Sr4As2ClBr in P-1, at 3 GPa; r2SCAN; hole effective mass mh* harmonically averaged over directions 0.340 m0
V5Ir in Cmmm, #65, under 8 GPa pressure; LDA; reflectance (589 nm) 62.36 %; n at 589 nm 3.496; extinction coefficient at 589 nm 4.115; n at 193 nm 1.075; extinction coefficient at 193 nm 2.607
CdSnCl6 in P312, #149; WC; V/N 24.1 Å^3/atom
Li2PbF6 in R3, #146; HSEsol; calculated energy gap 5.68 eV
AlGa4NAs4 in R3m, #160; PET-MAD-S 1.6 (machine-learned potential); VRH shear modulus G 23.74 GPa; Hill-averaged Young's modulus 64.63 GPa; elastic stiffness c11 102.5 GPa; elastic stiffness c12 86.24 GPa; elastic stiffness c13 36.85 GPa; elastic stiffness c33 175.9 GPa
tetragonal SrTiO3 in I4/mcm, #140, (001) biaxial strain, ε = -3%; LDA; V/N 11.1 Å^3/atom; vs experimental value: unstrained SrTiO3 (I4/mcm): volume = 11.84 Å³/atom (diffraction)
ordered GeS0.25Se0.5Te0.25 in P4/mmm, #123; PET-MAD-S 1.6 (machine-learned potential); V/N 23.0 Å^3/atom
ordered LiAuSe0.5S0.5 in C2/m, #12, (010) biaxial strain, ε = -0.5%; HSE06; V/N 23.8 Å^3/atom
Hf2SSeTe2 in Pmm2; HSE06 (remark: doubtful: it includes the strain energy of another functional's geometry); ΔHf -1.10 eV/atom
Cs3SeO4F in I4/mcm; r2SCAN; calculated smallest valence-to-conduction band gap at the same k-point 4.938 eV
Fe3In in Pm-3n, #223; r2SCAN; ΔHf 0.20 eV/atom
CH7Ga3O in P-1; rVV10 (remark: without LO-TO splitting); highest optical phonon frequency at Γ 2078 1/cm
Ca4PbO5 in I4, #79; r2SCAN; effective mass of electrons 0.97 m0
CuPd2In2 in P-3m1, #164; MACE-MPA-0 (machine-learned potential); V/N 18.9 Å^3/atom
Mn2AlB2 MAB phase; PBEsol; cell length a 2.872 Å; cell parameter along the b axis 11.00 Å; cell length c 2.797 Å; mass per unit volume 5.958 g/cm^3; mean NN distance 1.992 Å; vs experimental value: a = 2.922, b = 11.072, c = 2.897 Å (powder XRD, on the paper's own axes)
CsMnBr3 in P63/mmc, #194, (0001) biaxial strain, ε = +2%; HISS (remark: not the ground state); calculated energy gap 4.46 eV
Hf2Ni4ZnGa in P-3m1, +1.6% uniaxial strain along [1-100]; PBEsol; V/N 13.9 Å^3/atom
FeRh2Ga3 in P4/mmm, #123; PET-OMat-S (machine-learned potential); minimum optical phonon frequency ω_min at the Γ point (imaginary modes negative) 85.84 1/cm
Ti4CoIr8Al3 in P4/mmm, at 8 GPa; HSEsol; magnetization M 0.16 μB/atom
Fe2Mn in C2/m, #12; LDA (remark: doubtful: it includes the strain energy of another functional's geometry); ΔHf 0.00 eV/atom
Bi2Te3-type In2Te3 in R-3m, #166, under 2 GPa pressure; HISS+SOC; calculated energy gap 0.00 eV; vs experimental value: In2Te3 (α, F-43m) at ambient pressure: band gap = 1.1 eV (298 K)
BeCdGe2As4 in I-4, #82; EV93; effective mass of electrons 0.23 m0
PdS2 in Pnnm, #58; HSEsol; calculated energy gap 0.00 eV; vs experimental value: PdS2 (Pbca): band gap = 0.7 eV
ReNi4 in I4/m, #87; HISS+SOC; calculated energy gap 0.00 eV
Ta5VRhNi in P1, #1; LDA; calculated energy gap 0.00 eV
ScZrCoZn in P4mm; MS1; calculated energy gap 0.00 eV
Tl3GaAlSb5 in Imm2; PET-MAD-S 1.6 (machine-learned potential); minimum optical phonon frequency ω_min at the Γ point (imaginary modes negative) 19.13 1/cm
Rb2LiCdF6 in Fm-3m, #225, (001) biaxial strain, ε = +0.5%; PBEsol; V/N 14.9 Å^3/atom
AlVO4 in Cmcm, #63; SevenNet-l3i5 (machine-learned potential) (remark: without LO-TO splitting); highest optical phonon frequency at Γ 924 1/cm
MoCoSi in P4/nmm, #129; PBEsol+SOC; calculated energy gap 0.00 eV
EuCo4P3 in P4/mmm, #123, (001) biaxial strain, ε = +2%; PBEsol; DOS within ~0.2 eV of EF 0.730 states/eV per atom; spin polarisation of the electronic states near the Fermi level 27.69 %; highest spin magnetic moment among all atomic sites 6.643 μ_B; energy relative to the unstrained structure 8.561 meV per atom; average in-plane stress (σxx + σyy)/2 (tensile > 0) 4.869 GPa
Ti6CuTeSe in P-6, #174; SevenNet-l3i5 (machine-learned potential); ΔHf -0.49 eV/atom